Calculated properties

[r²SCAN] TaMo (space group Pm-3m): formation energy = -0.20 eV per atom
[r²SCAN] W3Ni (space group Pm-3m, no. 221) (remark: without LO-TO splitting): highest zone-center phonon frequency = 228 cm⁻¹
[vdW-DF-cx] In2GaN3 (space group Immm, no. 71): theoretical band gap = 0.33 eV
[PBEsol] BaTe3 (space group P-421m) (remark: doubtful: the cells may differ in a second way, such as a distortion that only some of them made, so their differences needn't come from the stated change): hole mass (harmonic mean over directions) = 0.441 m_e
[PET-MAD-S 1.6 (machine-learned potential)] RhO2 (rhodium(IV) oxide) (space group P42/mnm, no. 136), -3% biaxial strain in the (110) plane: energy relative to the unstrained cell = 37.61 meV/atom, mean in-plane stress, positive in tension = -20.72 GPa
[PBEsol] NbMoN2 (space group Pmm2): resistivity at 300 K = 17.6 μΩ cm
[PBEsol] LiScAl6 (space group Fm-3m): density of states within about 0.4 eV of the Fermi level = 0.333 states/eV per atom, highest zone-centre vibration of the computed cell = 367.9 cm⁻¹, energy of mixing from ScAl3 and LiAl3 in the Pm-3m structure = 5.123 meV/atom
[PBEsol] RuSe2 (ruthenium diselenide) (space group P42/mnm, no. 136): formation energy = -0.16 eV per atom [expt.: RuSe2 (Pa-3): formation enthalpy -160 kJ/mol (at 298 K, from decomposition pressures)]